Crystal  Symmetry  System  Method  Remark  Result  expt.
trigonal GeI2  P-3m1  -  r2SCAN+rVV10  -  volume per atom 35.7 A^3/atom  GeI2 (P-6m2): volume 32.94 Å³/atom (diffraction)
trigonal Mg3Zn8Sn intermetallic  P3m1  neutral interstitial H atom, 36-atom cell, from the pure elements  DFT-PBEsol  -  formation enthalpy 0.66 eV  -
monoclinic MnPtS3Se  Pm  -  DFT-r2SCAN  not the ground state; doubtful: it includes the strain energy of another functional's geometry  enthalpy of formation -0.58 eV/atom  -
monoclinic yttrium hafnium nitride Y2Hf2N3  C2/m  -  DFT-PBEsol  -  volume per atom 14.8 A^3/atom  -
rhombohedral strontium sulfide Sr4S3  R-3m  (10-11) surface plane, 7.3 Å film  PET-MAD-S 1.6 (machine-learned potential)  -  specific surface energy 0.88 J/m^2  -
rhombohedral V2Mo2Al3 intermetallic  R-3m  -  DFT-r2SCAN  -  volume per atom 14.5 A^3/atom  -
hexagonal AsBiNa6  P-6m2  (11-20) surface plane, 7.9 Å film  optPBE-vdW  doubtful: it includes the strain energy of another functional's geometry  specific surface energy 0.45 J/m^2  -
AgAl8  I4/mmm  (001) surface, 8.0 Å film  PET-OMAD-S (machine-learned potential)  -  specific surface energy 1.03 J/m^2  -